Simulation summary

Q: What does r2SCAN+rVV10 give for TiAl3 (space group I4/mmm) (on the lattice of ZrAl3)?
A: The near-Fermi-level density of states (DOS, window half-width ≈ 0.2 eV) is 0.342 states/eV per atom.

Task: estimate the r²SCAN result for tetragonal Co1 Ni1 O2 (space group P4/mmm) (remark: not the ground state).
Answer: near-Fermi-level density of states (DOS, window half-width ≈ 0.2 eV) 0.374 states/eV per atom, average Fermi velocity 1.932 10⁵ m/s, spin polarisation of the electronic states near the Fermi level -36.54 % and largest local magnetic moment (spin contribution) 2.549 Bohr magnetons

Q: What does GGA-PBEsol give for tetragonal La1 Mn1 Ru1 Si2 (space group I-4m2)?
A: The near-Fermi-level density of states (DOS, window half-width ≈ 0.2 eV) is 0.490 states/eV per atom, the spin polarisation of the electronic states near the Fermi level is -3.44 % and the largest local magnetic moment (spin contribution) is 2.458 Bohr magnetons.

Q: What does GGA-PBE give for tetragonal Hg3 Mg1 Se1 Te3 (space group P4/mmm) (remark: doubtful)?
A: The near-Fermi-level density of states (DOS, window half-width ≈ 0.2 eV) is 0.447 states/eV per atom.

Measurements on BiFeO3 (R3c) find an ordered moment of 3.8 μB (for Fe, approximate).
Task: estimate the GGA-PBEsol result for rhombohedral bismuth ferrite (space group R3m).
Answer: near-Fermi-level density of states (DOS, window half-width ≈ 0.2 eV) 0.548 states/eV per atom, spin polarisation of the electronic states near the Fermi level -58.56 % and largest local magnetic moment (spin contribution) 2.842 Bohr magnetons

Task: estimate the GGA-PBEsol result for tetragonal Co1 Ni1 Si4 (space group P4/mmm) (at 1.5 GPa).
Answer: near-Fermi-level density of states (DOS, window half-width ≈ 0.2 eV) 0.182 states/eV per atom

Q: What does r2SCAN+rVV10 give for Mn3Co3Ge2 (space group Amm2)?
A: The near-Fermi-level density of states (DOS, window half-width ≈ 0.2 eV) is 0.524 states/eV per atom, the spin polarisation of the electronic states near the Fermi level is -18.66 % and the largest local magnetic moment (spin contribution) is 3.555 Bohr magnetons.

In experiments on K1 Mn1 P1 (P4/nmm), the ordered moment is 3.96 μB (powder, for Mn, 12 K, neutron diffraction).
Q: What does DFT-LDA give for tetragonal K1 Mn1 P1 (space group P4/nmm) (remark: not the ground state)?
A: The near-Fermi-level density of states (DOS, window half-width ≈ 0.2 eV) is 0.814 states/eV per atom, the spin polarisation of the electronic states near the Fermi level is -47.26 % and the largest local magnetic moment (spin contribution) is 1.699 Bohr magnetons.

Task: estimate the DFT-LDA result for hexagonal Co6 Mo1 Ti1 (space group P-6m2) (-2.4% biaxial strain in the (0001) plane).
Answer: near-Fermi-level density of states (DOS, window half-width ≈ 0.2 eV) 0.960 states/eV per atom

Experimentally, unstrained SrRuO3 (perovskite, Pnma) has an ordered moment of 1.4 μB (for Ru, neutron diffraction).
Q: What does GGA-PBE give for cubic SRO (space group Pm-3m) (on the lattice of SrFeO3)?
A: The near-Fermi-level density of states (DOS, window half-width ≈ 0.2 eV) is 0.589 states/eV per atom, the spin polarisation of the electronic states near the Fermi level is 4.69 % and the largest local magnetic moment (spin contribution) is 0.650 Bohr magnetons.

Q: What does GGA-PBEsol give for trigonal C3 Ge1 Si3 Sn1 (space group P3m1)?
A: The near-Fermi-level density of states (DOS, window half-width ≈ 0.2 eV) is 0.230 states/eV per atom.

Task: estimate the r2SCAN+rVV10 result for Ag3Zn3Sn2 (space group Pm).
Answer: near-Fermi-level density of states (DOS, window half-width ≈ 0.2 eV) 0.282 states/eV per atom

Q: What does PBE+D3(BJ)-ATM+SOC give for trigonal Ta1 Ti1 (space group P-3m1)?
A: The near-Fermi-level density of states (DOS, window half-width ≈ 0.2 eV) is 1.427 states/eV per atom and the average Fermi velocity is 2.834 10⁵ m/s.

Task: estimate the GGA-PBE result for cubic Co1 Ti1 (space group Pm-3m).
Answer: near-Fermi-level density of states (DOS, window half-width ≈ 0.2 eV) 0.788 states/eV per atom, average Fermi velocity 3.814 10⁵ m/s, spin polarisation of the electronic states near the Fermi level 57.38 % and largest local magnetic moment (spin contribution) 1.030 Bohr magnetons

Q: What does WC give for tetragonal Co1 Fe2 Pd5 (space group P4/mmm)?
A: The near-Fermi-level density of states (DOS, window half-width ≈ 0.2 eV) is 0.682 states/eV per atom, the spin polarisation of the electronic states near the Fermi level is -54.18 % and the largest local magnetic moment (spin contribution) is 3.141 Bohr magnetons.

Task: estimate the GGA-PBEsol result for tetragonal Cu1 Ta1 Zr1 (space group I4mm).
Answer: near-Fermi-level density of states (DOS, window half-width ≈ 0.2 eV) 0.926 states/eV per atom, polycrystalline shear modulus in the Voigt-Reuss-Hill approximation 33.57 GPa, VRH Young's modulus 93.68 GPa, elastic constant C<sub>11</sub> 177.7 GPa, elastic constant C<sub>12</sub> 128.5 GPa and elastic constant C<sub>13</sub> 126.2 GPa

Q: What does rev-vdW-DF2 give for cubic Fe4 Hf1 Sc1 (space group F-43m)?
A: The near-Fermi-level density of states (DOS, window half-width ≈ 0.2 eV) is 0.823 states/eV per atom, the spin polarisation of the electronic states near the Fermi level is 17.07 % and the largest local magnetic moment (spin contribution) is 1.655 Bohr magnetons.

Q: What does DFT-LDA give for Ni6Ge2P (space group P-62m) (at 6 GPa)?
A: The near-Fermi-level density of states (DOS, window half-width ≈ 0.2 eV) is 0.208 states/eV per atom.

Q: What does GGA-PBE give for delta-WN (space group P-6m2) (+2.4% uniaxial strain along [1-100])?
A: The near-Fermi-level density of states (DOS, window half-width ≈ 0.2 eV) is 0.534 states/eV per atom, the average Fermi velocity is 6.783 10⁵ m/s and the uniaxial stress (+ tensile, − compressive) is 11.69 GPa.

Q: What does PBE+D3(BJ) give for hexagonal B3 N4 Sc1 (space group P-6m2)?
A: The near-Fermi-level density of states (DOS, window half-width ≈ 0.2 eV) is 0.266 states/eV per atom.

As measured, Ni3Mn (Pm-3m) has an ordered moment of 3.5 μB (for Mn, neutron diffraction).
Task: estimate the AM05 result for L12 Ni<sub>3</sub>Mn (space group Pm-3m).
Answer: near-Fermi-level density of states (DOS, window half-width ≈ 0.2 eV) 1.262 states/eV per atom, spin polarisation of the electronic states near the Fermi level 18.84 % and largest local magnetic moment (spin contribution) 2.850 Bohr magnetons

Q: What does PW91 give for monoclinic B8 Cr1 Mo1 (space group C2/m)?
A: The near-Fermi-level density of states (DOS, window half-width ≈ 0.2 eV) is 0.108 states/eV per atom.

Q: What does GGA-PBEsol give for tetragonal O6 Pb1 Ru1 Sr2 (space group P4/mmm)?
A: The near-Fermi-level density of states (DOS, window half-width ≈ 0.2 eV) is 0.304 states/eV per atom, the spin polarisation of the electronic states near the Fermi level is -73.50 % and the largest local magnetic moment (spin contribution) is 1.661 Bohr magnetons.

Q: What does r2SCAN+rVV10 give for trigonal Mo1 N2 Zr1 (space group P-3m1) (+2% biaxial strain in the (11-20) plane)?
A: The near-Fermi-level density of states (DOS, window half-width ≈ 0.2 eV) is 0.297 states/eV per atom.